Simulation summary

Sc3Al3N2O6 (C2/m) was studied in r²SCAN+D3(BJ)-ATM, where its static dielectric constant equals 13.7.
Within PBEsol, Ag2SiS3 (Cc, monoclinic) (remark: doubtful) is found to have a static dielectric constant of 10.1.
ThMgLi2Te4 (P2/m, monoclinic) was studied in r2SCAN, where its static dielectric constant equals 27.7.
Mg5S2Te3 (I-4m2) (+3.6% shear strain between [110] and [001]) was studied in PBEsol, where its static dielectric constant equals 8.0.
Within r2SCAN, Ga2Zn2MgO6 (R3m, rhombohedral) is found to have a static dielectric constant of 11.1.
Within r2SCAN, CuBC4N4 (P-43m, cubic) ((001) in-plane biaxial strain of -2.4%, no out-of-plane cell relaxation) is found to have a static dielectric constant of 3.4.
Within r2SCAN, Ag3TiF7 (R3m) (+1% uniaxial strain along [11-20]) is found to have a static dielectric constant of 9.3.
Within PBEsol, Sc4Ba3O9 (R-3m, rhombohedral) is found to have a static dielectric constant of 30.7.
KBiSSe (R3m) was studied in PBEsol, where its static dielectric constant equals 32.5.
Within r2SCAN, VTlK2Se4 (I-42m, tetragonal) (at p = 1.5 GPa) is found to have a static dielectric constant of 12.8.
Within r2SCAN, V2Ba3O8 (R-3m, rhombohedral) ((0001) in-plane biaxial strain of -1.5%, no out-of-plane cell relaxation) is found to have a static dielectric constant of 16.6. Experiment gives unstrained V2Ba3O8 (R-3m) a static permittivity of 11.3 (polycrystal, microwave dielectric measurement).
Within PBEsol, AlRb3H6 (Fm-3m, cubic) is found to have a static dielectric constant of 11.7.
Within PBEsol, AlKSe2 (R-3m, rhombohedral) is found to have a static dielectric constant of 12.0.
Within r2SCAN, Ga2MgTe3Se (P1, triclinic) is found to have a static dielectric constant of 9.9.
zinc-blende AlAs (uniaxially strained by +3% along [110]) was studied in r2SCAN, where its static dielectric constant equals 10.4. In the lab, unstrained AlAs (F-43m) shows a static permittivity of 10.06 (300 K, derived from the measured refractive index).
ZnSrO2 (R-3m, rhombohedral) (under biaxial strain of -1% in the (10-10) plane) was studied in PBEsol, where its static dielectric constant equals 6.9.